Zr2Ni2Sn (P4/mbm): theory against experiment

### Volume
| source | value | notes |
|---|---|---|
| measured | 17.05 Å³/atom | diffraction |
| PBE | 17.37 Å³/atom | calculated |
| r2SCAN | 17.08 Å³/atom | calculated |